Simulation summary

Calculations on YAg2In [Fm-3m] with DFT (r2SCAN) yield a lattice constant a of 6.953 angstrom, a ρ of 8.290 g/cm3 and a mean nearest-neighbor separation of 3.011 angstrom. When it is measured, a = 6.914 Å (diffraction). With DFT (r2SCAN), we obtain for In<sub>2</sub>Ga<sub>2</sub>As<sub>3</sub>Sb [#156] (-1% biaxial strain in the (0001) plane) a lattice constant a of 4.186 angstrom, a c lattice constant of 14.11 angstrom, a ρ of 5.549 g/cm3, a mean nearest-neighbor separation of 2.547 angstrom, a d<sub>min</sub>(As–first shell) of 2.468 angstrom and a longest As bond length in the first coordination shell of 2.627 angstrom.